Calculated properties

Compound; Space group; System; Theory; Result; experiment
aluminum sulfide; Cc; -; PBEsol; "calculated density 2.349 g cm⁻³; ⟨d_NN⟩ 2.226 angstrom; cell length a 11.16 angstrom; b-axis lattice constant 6.404 angstrom; lattice parameter c 6.975 angstrom; conventional-cell β 121.6 degrees"; Al2S3 (hexagonal, P63mc): density 2.37 g/cm³
B5AlN6; R3; -1% uniaxial strain along [0001]; PBE; "cell length a 4.620 angstrom; lattice parameter c 12.92 angstrom; calculated density 3.443 g cm⁻³; ⟨d_NN⟩ 1.593 angstrom; shortest Al–neighbor distance in the first coordination shell 1.810 angstrom; distance from Al to its farthest first-shell neighbor 1.812 angstrom"; -
CsAuCuBr3; Ama2; -; WC; formation energy per atom -0.9 eV per atom; -
Nb2ZrRe; P2/m; -; r2SCAN; "N(E) within ~0.2 eV of E_F 0.932 states/eV per atom; average Fermi velocity 4.570 10⁵ m/s"; -
Ti2CO2; I-4m2; +3% uniaxial strain along [100], other dimensions held; PET-MAD-S 1.6 (machine-learned potential); lowest zone-centre optic mode frequency (negative when imaginary) 163.4 cm⁻¹; -
Cs4HgCdTe2; R-3m; -; PBE+D3; calculated band gap E_g 1.7 eV; -
Ga4PAs3; P-43m; -; PET-OMat-S (machine-learned potential); formation energy per atom -0.3 eV per atom; -
W3MoSi8; P2/m; -1.5% biaxial strain in the (010) plane; PBEsol; "N(E) within ~0.4 eV of E_F 0.114 states/eV per atom; total energy per atom referenced to zero strain 11.64 meV atom⁻¹; direction-averaged in-plane stress σ_ip (positive for tension) -9.606 GPa"; -
MgIn3; P4/mmm; started as Cmmm; LDA; Debye temperature from elastic wave velocities 156.9 K; -
PbSnP2; R3m; -; PET-OMAD-S+D3(BJ) (machine-learned potential); "second-order elastic constant C11 71.69 GPa; second-order elastic constant C12 21.17 GPa; second-order elastic constant C13 9.89 GPa; second-order elastic constant C33 49.32 GPa; second-order elastic constant C44 -13.03 GPa"; -
PtAgCuAl; Pmmm; at 3 GPa; PBEsol; calculated band gap E_g 0.0 eV; -
VCoSi; F-43m; +2% biaxial strain in the (001) plane; PBEsol; mean atomic volume 13 Å³ per atom; unstrained VCoSi (Pnma): volume 12.23 Å³/atom (293 K, diffraction)